Computed values

Within GFN1-xTB (tight binding), In4SbAs2P (space group P-42m) (-3% biaxial strain in the (110) plane) is found to have a volume per atom of 26.9 Å^3/atom. Within DFT (PBEsol), ZrSc2PbO6 (space group I-42m) (on the lattice of PbAl2ZrO6) is found to have a calculated energy band gap of 2.43 eV. Within PBE+U, NiAuF4 (space group Cmmm) is found to have a maximum site-projected spin moment of 1.810 μB. Within GFN1-xTB (tight binding), MoSeS (space group P-6m2) (+1.5% biaxial strain in the (0001) plane) (remark: doubtful: it relaxed to a cell whose proportions differ from the given one's by over 8%) is found to have a hole effective mass (harmonic mean over directions) of 1.182 m0, a strain-induced change in total energy of 4.445 meV atom⁻¹ and an avg. in-plane stress (+ = tension) of 2.427 GPa. tetra-auricupride (CuAu) (+1% biaxial strain in the (001) plane, other dimensions held) was studied in DFT (PBEsol) (remark: without LO-TO splitting), where its highest optical phonon frequency at Γ equals 192 cm-1. Within rev-vdW-DF2, Mo2W2SeSTe6 (space group Pm) is found to have a lattice parameter a of 5.977 angstrom, a lattice parameter b of 3.457 angstrom, a lattice constant c of 13.96 angstrom, a volumetric mass density of 8.269 g/cc, a mean nearest-neighbour (NN) spacing of 2.607 angstrom and a lattice parameter β (conventional cell) of 91.28 °. ordered SnS1.5Se0.5 (space group P3m1) was studied in DFT (PBE), where its calculated energy band gap equals 0.60 eV. GeSi2C3 (space group Cm) was studied in PET-OMat-S (machine-learned potential), where its ΔEf equals 0.64 eV atom⁻¹. Within DFT (PBE), InBNAs (space group Pmm2) is found to have a density of electronic states g(E) within roughly 0.2 eV on either side of the Fermi level of 0.271 states/eV per atom and an average Fermi velocity of 6.611 10⁵ m/s. Within hybrid DFT (HSE06), InAlGaScO6 (space group R3) (+0.75% uniaxial strain along [0001]) is found to have a calculated smallest direct gap of 5.057 eV. Within DFT (PBEsol), Mn3ZnO7 (space group R-3) (+2% biaxial strain in the (0001) plane) is found to have a lattice parameter a of 7.657 angstrom, a lattice constant c of 14.01 angstrom, a volumetric mass density of 4.791 g/cc, a mean nearest-neighbour (NN) spacing of 1.888 angstrom, a distance from oxygen to the closest atom in its first coordination shell of 1.858 angstrom and a largest O–ligand distance in the first coordination shell of 1.978 angstrom. Experimentally, unstrained Mn3ZnO7 (R-3) has a = 7.55, c = 14.22 Å (X-ray diffraction). Within DFT (PBE), bcc Sb is found to have a volume per atom of 27.2 Å^3/atom. Experimentally, Sb (R-3m) has a volume of 30.20 Å³/atom (diffraction). ZnAgCu2 (space group Fm-3m) was studied in DFT (PBE), where its density of electronic states g(E) within roughly 0.2 eV on either side of the Fermi level equals 0.298 states/eV per atom, its average Fermi velocity equals 12.18 10⁵ m/s, its C11 equals 109.5 GPa, its C12 equals 113.7 GPa and its C44 equals 56.48 GPa. Within PET-OMat-S (machine-learned potential), Cr3GaB4 (space group Pmmm) is found to have a G_Hill of 110.1 GPa and an isotropic Young's modulus in the Voigt–Reuss–Hill (VRH) scheme of 282.4 GPa. Within HSE06+SOC, GaInPAs (space group Pmm2) is found to have a calculated energy band gap of 1.10 eV. ordered In0.2Ga0.8Sb (space group R3m) was studied in DFT (PBEsol), where its volume per atom equals 29.8 Å^3/atom.